BLYP run on Ba5(BO3)3F (space group Pnma) finished: volume = 17 Å³ per atom [experiment: volume = 16.12 Å³/atom (293 K, diffraction)]